Calculated properties

Q: What does HSE06@PBE give for a sheet of γ-gallium monoselenide (1 layer thick)?
A: The calculated Eg (direct) is 2.958 eV.
In the lab, GaSe (R3m) shows a band gap of 3.0 eV (film, doped, 2 layers, 77 K, Scanning tunnelling spectroscopy).

Q: What does DFT (PBE) give for WSiC2 (11-20) (P63mc, hexagonal) (d_slab = 6.2 Å)?
A: The DOS near EF (about ±0.2 eV) is 0.395 states/eV per atom.

Q: What does DFT (PBEsol) give for tetragonal γ-lithium metaaluminate (001) (d_slab = 6.3 Å)?
A: The ⟨dNN⟩ is 1.740 Å, the slab thickness between the outermost nuclei is 4.914 Å and the closest atom–atom distance is 1.672 Å.

Q: What does DFT (PBEsol) give for an O-for-N substitution (O_{N}) (next to 6 Hf) in Hf3NbN4 (Pm-3m, cubic) (1 in every 16 substituted)?
A: The DOS near EF (about ±0.4 eV) is 0.371 states/eV per atom.

Q: What does PW91 give for osbornite (titanium(III) nitride)?
A: The DOS near EF (about ±0.2 eV) is 0.409 states/eV per atom and the mean carrier speed at the Fermi energy is 7.227 10⁵ m/s.

Task: estimate the r²SCAN+rVV10 result for ZrN (zirconium(III) nitride) (I4/mmm, tetragonal) (at a (001) biaxial strain of -0.75%).
Answer: DOS near EF (about ±0.4 eV) 0.315 states/eV per atom

Q: What does DFT (PBEsol) give for Li4SiGeO6 (010) (Cm, monoclinic) (d_slab = 14.2 Å)?
A: The ionization potential is 6.0 eV.

Task: estimate the DFT (PBEsol) result for a Ga-for-Si substitution (Ga_{Si}) (site 8 of 8) in GeSi2 (Cm, monoclinic) (1 in every 16 substituted).
Answer: substitution energy 0.5 eV

Q: What does DFT (PBEsol) give for Hf2NbN3 (Immm, orthorhombic)?
A: The ΔHf is -1.7 eV per atom.

Task: estimate the DFT (PBEsol) result for PtAgCuZn (110) (Pmm2, orthorhombic) (d_slab = 6.7 Å).
Answer: surface energy per unit area 1.3 J/m²

Task: estimate the DFT (PBEsol) result for HfTi2N3 (I4/mmm, tetragonal) (remark: without LO-TO splitting).
Answer: highest phonon wavenumber at q = 0 (without LO–TO splitting) 617 cm^-1

Task: estimate the PBE+D3(BJ) result for Mg2CdZnO4 (11-20) (P3m1, trigonal) (d_slab = 8.2 Å).
Answer: CBM depth below vacuum 3.8 eV

Task: estimate the DFT-LDA result for a sheet of Sn3PbS2Se2 (remark: doubtful).
Answer: CBM depth below vacuum 3.7 eV

Q: What does PBE+U give for a sheet of CdCl2-type cobalt dichloride (R-3m, rhombohedral) (1 layer thick)?
A: The E_vac − EF is 7.1 eV.

Task: estimate the DFT (PBE) result for the (110) surface of Ti3NbN4 (P4/mmm) (8.6 Å film).
Answer: DOS near EF (about ±0.2 eV) 0.464 states/eV per atom

Q: What does MACE-MPA-0 (machine-learned potential) give for a sheet of Bi2Sb2Se3S3?
A: The ΔHf is -0.3 eV per atom.

Q: What does DFT-LDA give for the (010) surface of TiPtSi2 (Pmc21) (9.4 Å film)?
A: The calculated band gap is 0.0 eV.

Task: estimate the DFT (PBEsol) result for tr3-calcium disilicide.
Answer: atomic volume 22 Å3/atom
Experiment gives CaSi2 (P-3m1) a volume of 22.25 Å³/atom (diffraction).

Task: estimate the DFT (PBE) result for a neutral Mg vacancy in MgMnTi2O6 (R3) (40-atom cell, from the pure elements).
Answer: energy of formation 4.5 eV

Q: What does revPBE give for a (11-20) film of SrLa (about 12 Å thick, with Na for the outermost Sr)?
A: The E_vac − EF is 1.8 eV.

Task: estimate the revPBE+D3(BJ) result for zinc blende cadmium(II) telluride (110) (F-43m, cubic) (d_slab = 9.4 Å).
Answer: ionization potential 5.2 eV
Measurements on it find an ionisation energy of 5.78 eV ((110) face, photothreshold).

Task: estimate the HSE06 hybrid DFT result for Se substituting for S in a sheet of SnS2 (1 in 24).
Answer: ionization potential 7.3 eV

Task: estimate the MACE-MPA-0+D3(BJ) (machine-learned potential) result for a neutral Se vacancy (V_{Se}) (5-fold site) in La4Se3O4 (Amm2, orthorhombic) (vs. pure elements, 33 atoms/cell).
Answer: energy of formation 1.0 eV

Task: estimate the PET-OMat-S (machine-learned potential) result for ZrTa2C3 (10-10) (P-3m1, trigonal) (d_slab = 5.5 Å).
Answer: surface energy per unit area 3.3 J/m²

Q: What does DFT (PBEsol) give for Th3Si2 (101) (P4/mbm, tetragonal) (d_slab = 5.4 Å)?
A: The DOS near EF (about ±0.2 eV) is 1.229 states/eV per atom.

Task: estimate the DFT (PBE) result for the (11-20) facet of CdSnP2 (cadmium tin diphosphide) (R3m, rhombohedral) (d_slab = 4.2 Å).
Answer: ionization potential 5.5 eV

Task: estimate the PBE+D3(BJ) result for HfSeTe (P3m1, trigonal).
Answer: DOS near EF (about ±0.2 eV) 0.225 states/eV per atom and mean carrier speed at the Fermi energy 4.120 10⁵ m/s

Task: estimate the DFT (PBEsol) result for Hg substituting for Al (site 4 of 5) in WMoAl10 (P312) (1 in 30).
Answer: a 4.905 Å, cell length c 8.836 Å, average bond length at the dopant site (12 nearest neighbors) 2.823 Å and lattice volume change on a per-atom basis 1.169 %

Task: estimate the DFT (PBE) result for HfTi3N4 (P4/mmm).
Answer: DOS near EF (about ±0.2 eV) 0.424 states/eV per atom

Q: What does DFT (PBEsol) give for Sr2TiSnO6 (P4/mmm, tetragonal)?
A: The crystal density is 5.774 g/cc, the ⟨dNN⟩ is 2.128 Å, the a is 5.617 Å, the cell length c is 3.991 Å and the mean bond length at the Sr site for 12-fold coordination is 2.813 Å.

Q: What does PBE+D3(BJ) give for a sheet of SnGe3C4 (remark: doubtful: the cell and its end members may not have kept one structure)?
A: The E_mix (reference: GeC and SnC sheets of the same type) is 37.81 meV per atom.

Q: What does DFT-LDA give for the (100) facet of ZrO2 (zirconium oxide) (Pca21, orthorhombic) (d_slab = 5.3 Å)?
A: The ionization potential is 7.8 eV.